DFT results

Cr8Co (I4/mmm) by r²SCAN+rVV10 => density of states within about 0.2 eV of the Fermi energy 0.786 states/eV per atom, spin polarisation of the electronic states near the Fermi level 18.05 %, maximum site-projected spin moment 1.720 Bohr magnetons
kotulskite (palladium monotelluride) (#194), (101̄0) facet, film 3.6 angstroms in thickness by r2SCAN => density of states within about 0.2 eV of the Fermi energy 0.594 states/eV per atom
Ag₂PdCoF₆ (#2) by HSE06 => calculated electronic band gap 1.82 eV
Sc₂Cu₂Zn (#127) by MACE-MPA-0 (machine-learned potential) => volume per atom 17.3 Å3/atom
In₂Ga₂PAs₃ (#5), Ge(As) (site 1 of 2), 1 in every 12 substituted by r2SCAN => substitution energy E_sub 1.49 eV
La₃Cu₂Zn₇ (#12), Ni(Cu), 1 in every 6 substituted by HSE06 => substitution energy E_sub -0.03 eV
Fe₂AlSi (#123) by PBEsol => volume per atom 10.8 Å3/atom
Nb₅V (#12), (110) facet, film 12.2 angstroms in thickness by PBEsol => surface formation energy 2.63 J/m2
Sn₂S₃Se (#8), 2D form, 2 layers thick by HSE06@PBE (remark: doubtful) => E_vac − E_CBM 5.23 eV
RhPt5 (Cmmm) by r²SCAN+SOC => volume per atom 15.0 Å3/atom
InAlN₂ (#8), neutral V(In) (site 3 of 3), simulation box of 32 atoms by GW (G₀W₀@r²SCAN) => calculated largest Eg near the Fermi energy 1.159 eV, calculated energy gap between occupied and unoccupied states 1.159 eV [expt.: Al0.5In0.5N (alloy, wurtzite, P63mc): optical gap = 2.56 eV (film, sputtered on sapphire, degenerate n-type 10^20-10^21 cm-3, Burstein-Moss shifted)]
YTaN₂O (#26), (010) facet, film 18.4 angstroms in thickness by HSE06 => calculated electronic band gap 3.30 eV [expt.: bulk YTaN2O (alloy, Pnma): band gap = 2.1 eV (diffuse reflectance)]